First-principles data

| formula | space group | system | method | remark | formation energy per atom [eV atom⁻¹] | lab value |
|---|---|---|---|---|---|---|
| GeMoSi3W | Amm2 | - | PET-MAD-S 1.6 (machine-learned potential) | - | -0.26 | - |
| ordered AlAs0.25P0.75 | P-43m | - | AM05 | doubtful: it includes the strain energy of another functional's geometry | -0.50 | - |
| SnGe2Si | Cm | - | SevenNet-l3i5 (machine-learned potential) | - | 0.06 | - |
| Pt3Se4Te2 | P3m1 | two-dimensional (2D) nanosheet, 1L | PBE+D3(BJ) | - | -0.29 | - |
| M-O4TaY | C2/c | - | SevenNet-l3i5 (machine-learned potential) | - | -3.25 | formation enthalpy = -2067 kJ/mol, or -3.571 eV/atom (powder, 298 K, oxide melt solution calorimetry) |
| KNaLi2Te2 | Pmma | - | DFT (PBE) | doubtful: it includes the strain energy of another functional's geometry | -1.04 | - |
| AlBN2 | Cm | - | SevenNet-0 (machine-learned potential) | - | -1.10 | - |
| HfZr3CN3 | Amm2 | - | PBE+SOC | doubtful: it includes the strain energy of another functional's geometry | -1.56 | - |
| α-quartz GeO2 | P3121 | - | PW91 | - | -1.45 | formation enthalpy = -132.6 kcal/mol (hexagonal) |
| MoSeTe | P63mc | two-dimensional (2D) nanosheet, 1L | DFT-LDA | - | -0.45 | - |
| Co2NiSi6 | P-3m1 | - | MACE-MPA-0 (machine-learned potential) | - | -0.46 | - |
| ordered InSe0.75S0.25 | Cm | - | r²SCAN+D3(BJ) | - | -0.68 | - |
| GeBi2Se2Te2 | R3m | - | rev-vdW-DF2 | - | -0.25 | - |
| K2PPb3 | R-3m | - | r²SCAN+rVV10 | doubtful: it includes the strain energy of another functional's geometry | -0.20 | - |
| CaO3S | Pnma | - | r2SCAN meta-GGA | doubtful: it includes the strain energy of another functional's geometry | -2.32 | CaO3S (phase not stated): formation enthalpy = -1159.4 kJ/mol, or -2.4033 eV/atom (298 K) |
| Cd6SSe5 | P31m | - | r²SCAN+rVV10+SOC | doubtful: it includes the strain energy of another functional's geometry | -0.74 | - |
| GeSeSnTe | Pmc21 | two-dimensional (2D) nanosheet, 1L | r2SCAN meta-GGA | doubtful: it includes the strain energy of another functional's geometry | -0.10 | - |
| Cl6KPtRb | F-43m | - | DFT (PBE) | doubtful: it includes the strain energy of another functional's geometry | -1.27 | - |
| Al2GeI2Pb | P3m1 | - | PBE+D3 | - | -0.24 | - |
| ordered Cd0.2Zn0.8Se | I-4m2 | - | DFT (PBEsol) | - | -0.63 | - |
| Bi2SSeTe | R3m | - | PBE+D3 | doubtful: it includes the strain energy of another functional's geometry | -0.36 | - |
| GaInSc3Zr | P3m1 | - | DFT (PBEsol) | doubtful: it includes the strain energy of another functional's geometry | -0.43 | - |
| D019 InTi3 | - | - | DFT (PBEsol) | - | -0.18 | - |
| C6GeSi3Sn2 | P-62m | - | DFT-LDA | - | 0.92 | - |